{"formula": "Hf3CN2", "sg": "I4/mmm", "case": "neutral O interstitial defect (O_{i}), 30-atom host supercell", "xc": "r²SCAN", "density of states within about 0.4 eV of the Fermi level [states/eV per atom]": 0.196}
{"formula": "demicheleite-(Cl) (bismuth sulfochloride)", "xc": "r2SCAN+rVV10", "computed widest gap near the Fermi level [eV]": 2.054, "computed gap between filled and empty levels [eV]": 2.054, "experimental value": "band gap = 1.89 eV (experimental value quoted from Springer Materials)"}
{"formula": "Li2PbGeS4", "sg": "I-42m", "case": "(100) face, slab thickness = 13.0 Å", "xc": "PET-OMat-S (machine-learned potential)", "surface energy [J/m2]": 0.34}
{"formula": "AgNiAl", "sg": "I4mm", "case": "(110) surface, 6.4 Å film", "xc": "optB88-vdW", "density of states within about 0.2 eV of the Fermi level [states/eV per atom]": 0.399}
{"formula": "BaHgO2", "sg": "R-3m", "case": "(11-20) face, slab thickness = 6.3 Å", "xc": "HSE06@PBE", "computed smallest direct gap [eV]": 3.659}
{"formula": "C40 NbSi2", "sg": "P6222", "xc": "LDA", "remark": "doubtful: it includes the strain energy of another functional's geometry", "formation energy [eV/atom]": -0.63, "experimental value": "formation enthalpy = -32.1 kcal/mol (298 K)"}
{"formula": "CeFeCoGe2", "sg": "I-4m2", "case": "(100) face, slab thickness = 4.0 Å", "xc": "GGA-PBE", "remark": "doubtful: it includes the strain energy of another functional's geometry", "surface energy [J/m2]": 1.34}
{"formula": "PbSnTe2", "sg": "C2/m", "xc": "GGA-PBE", "volume [Å³/atom]": 34.2}
{"formula": "hcp yttrium", "xc": "GGA-PBE", "density of states within about 0.4 eV of the Fermi level [states/eV per atom]": 1.651}
{"formula": "Be2LaYO5", "sg": "Cc", "xc": "GGA-PBEsol", "remark": "doubtful", "hole mass (harmonic mean over directions) [m_e]": 1.540}
{"formula": "MnNiSe2", "sg": "R3m", "xc": "LDA", "net magnetic moment [μB/atom]": 0.82}
{"formula": "CoPd", "sg": "R-3m", "case": "(10-10) face, slab thickness = 4.6 Å", "xc": "GGA-PBEsol", "density of states within about 0.2 eV of the Fermi level [states/eV per atom]": 1.277, "spin polarisation near the Fermi level [%]": -76.02, "largest spin moment on one atom [μB]": 1.990}
{"formula": "Na2H", "sg": "P-3m1", "case": "neutral missing Na atom (VNa), 27-atom cell, H-rich growth conditions", "xc": "PBEsol+D3(BJ)", "remark": "doubtful: it includes the strain energy of another functional's geometry", "formation energy [eV]": 0.32}
{"formula": "4H hexagonal silver", "case": "(0001) face, slab thickness = 7.2 Å", "xc": "GGA-PBEsol", "remark": "doubtful: it includes the strain energy of another functional's geometry", "surface energy [J/m2]": 0.97, "experimental value": "Ag (Fm-3m): mean surface energy = 1.14 J/m² (crystal-vapour)"}
{"formula": "ordered Al0.5Ga1.5O3", "sg": "Cm", "xc": "GGA-PBE", "remark": "doubtful: it includes the strain energy of another functional's geometry", "energy of mixing from Ga2O3 and Al2O3 in the C2/m structure [meV/atom]": 13.88}
{"formula": "In3P2As", "sg": "P3m1", "case": "(11-20) face, slab thickness = 6.3 Å", "xc": "r²SCAN", "ionization energy [eV]": 5.33}